DFT results

With PBEsol+SOC, we obtain for InSn [#123] (remark: doubtful) an average Fermi velocity of 10.43 10⁵ m/s.
With hybrid DFT (HSE06), we obtain for Ga3Al2P3Sb2 [Imm2] an average volume per atom of 23.5 A^3/atom.
With DFT (r2SCAN), we obtain for AlFeMoV [#99] (keeping the MoMnFeAl lattice) a near-Fermi-level density of states (DOS, window half-width ≈ 0.2 eV) of 0.570 states/eV per atom, an average Fermi velocity of 2.995 10⁵ m/s, a spin polarization near the Fermi level of 23.41 % and a maximum local spin moment of 1.733 Bohr magnetons.
With rVV10, we obtain for O2Ti [#160] (keeping the MoO2 lattice) (remark: without LO-TO splitting) a highest Γ-point phonon frequency of 719 cm^-1. When unstrained O2Ti (rutile, P42/mnm) is measured, the highest zone-centre phonon is 826 cm⁻¹ (Raman).
With HISS, we obtain for B2GeMgN4 [#121] (+2.4% uniaxial deformation along [100]) a calculated bandgap energy of 5.12 eV.
Calculations on CGa2Ti6 [#123] (-1% uniaxial deformation along [001]) with DFT (r2SCAN) yield an average volume per atom of 15.0 A^3/atom.
With HSE12s, we obtain for 3R-NbS2 (under +4.5% shear between [11-20] and [0001]) a near-Fermi-level density of states (DOS, window half-width ≈ 0.2 eV) of 0.792 states/eV per atom and an average Fermi velocity of 2.565 10⁵ m/s.
Calculations on CuO [#131] (+1.2% uniaxial deformation along [001]) with hybrid DFT (HSE06) yield a near-Fermi-level density of states (DOS, window half-width ≈ 0.2 eV) of 0.382 states/eV per atom and an average Fermi velocity of 3.930 10⁵ m/s.
With hybrid DFT (HSE06), we obtain for Ba3O9Sc2Zr [#164] a lowest ω_opt(Γ) (< 0 if imaginary) of 77.45 cm^-1.
With DFT-PBEsol, we obtain for Sc2MnNiAu8 [I4/mmm] a near-Fermi-level density of states (DOS, window half-width ≈ 0.4 eV) of 0.507 states/eV per atom, a spin polarization near the Fermi level of -12.15 % and a maximum local spin moment of 3.881 Bohr magnetons.
With DFT-PBEsol, we obtain for AuPt3 [Pmmm] an e-ph coupling constant of 0.371 and an electron mean free path (EMFP) at 300 K of 7.337 nm.
With DD-RSH-CAM, we obtain for CsScSSe [R3m] a calculated bandgap energy of 2.86 eV.
Calculations on GaPt3 [#221] (keeping the Pt3Pb lattice) with LAK yield a near-Fermi-level density of states (DOS, window half-width ≈ 0.2 eV) of 0.915 states/eV per atom and an average Fermi velocity of 3.002 10⁵ m/s.
With N12-SX, we obtain for zinc-blende AsGa (+1.2% uniaxial deformation along [111]) a calculated bandgap energy of 1.27 eV. Experimentally, unstrained AsGa (F-43m) has a band gap of 1.43 eV (bulk).
With AM05, we obtain for Nb5Pd [#65] an enthalpy of formation of -0.10 eV per atom.
Calculations on Cu2Sr [#227] with hybrid DFT (HSE06) yield a near-Fermi-level density of states (DOS, window half-width ≈ 0.2 eV) of 0.378 states/eV per atom.